First-principles data

With DFT (PBEsol), we obtain for K3AsP2 (C2/c) a cell parameter a of 9.643 Å, a b-axis length of 9.718 Å, a c-axis length of 8.846 Å, a D_calc of 2.189 g cm⁻³, an average nearest-neighbour interatomic distance of 2.731 Å and an interaxial angle β in the conventional cell of 111.5 deg.

Calculations on alpha-O (-1.5% biaxial strain in the (100) plane) with rVV10 yield a cell parameter a of 5.843 Å, a b-axis length of 3.301 Å, a c-axis length of 4.176 Å, a D_calc of 1.557 g cm⁻³, an average nearest-neighbour interatomic distance of 1.228 Å and a d_min(O–first shell) of 1.228 Å. Measurements on unstrained O2 (α, C2/m) find a density of 1538 kg/m³, or 1.538 g/cm³.

With hybrid DFT (HSE06), we obtain for W3MoO12 (I4mm) (+2% biaxial strain in the (110) plane) a cell parameter a of 7.489 Å, a c-axis length of 8.148 Å, a D_calc of 6.104 g cm⁻³, an average nearest-neighbour interatomic distance of 1.806 Å, a d_min(O–first shell) of 1.692 Å and a longest O bond length in the first coordination shell of 1.902 Å.

With DFT (r2SCAN), we obtain for Zr3Pd4In2 (P-3m1) (at 6 GPa) a cell parameter a of 4.588 Å, a c-axis length of 8.698 Å, a D_calc of 9.728 g cm⁻³, an average nearest-neighbour interatomic distance of 2.732 Å, a d_min(Zr–first shell) of 2.740 Å and a longest Zr bond length in the first coordination shell of 3.380 Å.

With HSE06+D3, we obtain for Ga5H9 (I4mm) (at 2 GPa) a cell parameter a of 8.315 Å, a D_calc of 3.018 g cm⁻³, an average nearest-neighbour interatomic distance of 1.590 Å, a d_min(Ga–first shell) of 1.503 Å, a longest Ga bond length in the first coordination shell of 1.526 Å and a relative change in volume ΔV/V0 of -19.04 %.

Calculations on W2TiMoS8 (P3m1) (+0.8% biaxial strain in the (0001) plane) with r²SCAN+rVV10 yield a cell parameter a of 3.234 Å, a c-axis length of 24.62 Å, a D_calc of 5.716 g cm⁻³, an average nearest-neighbour interatomic distance of 2.417 Å, a d_min(W–first shell) of 2.421 Å and a longest W bond length in the first coordination shell of 2.422 Å.

With HSE06+D3, we obtain for n-butane (C4H10) (at 2 GPa) a cell parameter a of 5.388 Å, a b-axis length of 4.892 Å, a c-axis length of 7.271 Å, a D_calc of 1.040 g cm⁻³, an average nearest-neighbour interatomic distance of 1.091 Å and a d_min(H–first shell) of 1.089 Å. As measured, C4H10 (P21/c) has a = 5.708, b = 5.174, c = 7.87 Å (65 K, neutron powder diffraction, on the paper's own axes).

Calculations on Hg2Zn5S5Se2 (R3m) (+1.6% biaxial strain in the (0001) plane) with hybrid DFT (HSE06) yield a cell parameter a of 4.047 Å, a c-axis length of 68.03 Å, a D_calc of 5.401 g cm⁻³, an average nearest-neighbour interatomic distance of 2.402 Å, a d_min(S–first shell) of 2.340 Å and a longest S bond length in the first coordination shell of 2.546 Å.

Calculations on TiAu4 (Pnma) with DFT (r2SCAN) yield a cell parameter a of 4.981 Å, a b-axis length of 4.816 Å, a c-axis length of 14.17 Å, a D_calc of 16.33 g cm⁻³, an average nearest-neighbour interatomic distance of 2.784 Å and a d_min(Au–first shell) of 2.761 Å.

Calculations on CaCu2ZrS4 (I222) (at 3 GPa) with DFT (r2SCAN) yield a cell parameter a of 6.196 Å, a b-axis length of 6.721 Å, a c-axis length of 7.475 Å, a D_calc of 4.125 g cm⁻³, an average nearest-neighbour interatomic distance of 2.336 Å and a mean Zr-site bond distance (CN = 4) of 2.421 Å.

Calculations on SiO2 (I41/amd) with DFT (r2SCAN) yield a cell parameter a of 7.155 Å, a c-axis length of 42.05 Å, a D_calc of 1.668 g cm⁻³, an average nearest-neighbour interatomic distance of 1.611 Å, a d_min(O–first shell) of 1.605 Å and a longest O bond length in the first coordination shell of 1.623 Å. As measured, SiO2 (phase not stated) has a density of 2.65 g/cm³ (crystalline).

With DFT (r2SCAN), we obtain for Ge6Si5C3 (Cm) (at 2 GPa) a cell parameter a of 25.55 Å, a b-axis length of 3.564 Å, a c-axis length of 5.126 Å, a D_calc of 4.439 g cm⁻³, an average nearest-neighbour interatomic distance of 2.059 Å and a d_min(Si–first shell) of 1.903 Å.

With DFT (r2SCAN), we obtain for CoNi7Si2Ge2 (Pm) a cell parameter a of 5.062 Å, a b-axis length of 3.701 Å, a c-axis length of 7.104 Å, a D_calc of 8.376 g cm⁻³, an average nearest-neighbour interatomic distance of 2.319 Å and an interaxial angle β in the conventional cell of 90.39 deg.

With DFT (r2SCAN), we obtain for Ti2IrRhCo2Al2 (P-4m2) a cell parameter a of 4.227 Å, a c-axis length of 5.992 Å, a D_calc of 8.726 g cm⁻³ and an average nearest-neighbour interatomic distance of 2.589 Å.

With hybrid DFT (HSE06), we obtain for RbTlAg2Te2 (P-3m1) (P-3m1 order with 25% unlike pairs) a cell parameter a of 4.810 Å, a c-axis length of 9.884 Å, a D_calc of 6.378 g cm⁻³ and an average nearest-neighbour interatomic distance of 3.077 Å.

With HSE06+D3, we obtain for C6H3I3 (P212121) (at 1.5 GPa) a cell parameter a of 4.197 Å, a b-axis length of 13.84 Å, a c-axis length of 14.15 Å, a D_calc of 3.685 g cm⁻³, an average nearest-neighbour interatomic distance of 1.407 Å and a d_min(C–first shell) of 1.081 Å. When C6H3I3 (P212121) is measured, a = 4.329, b = 14.224, c = 14.515 Å (161 K, diffraction, on the paper's own axes).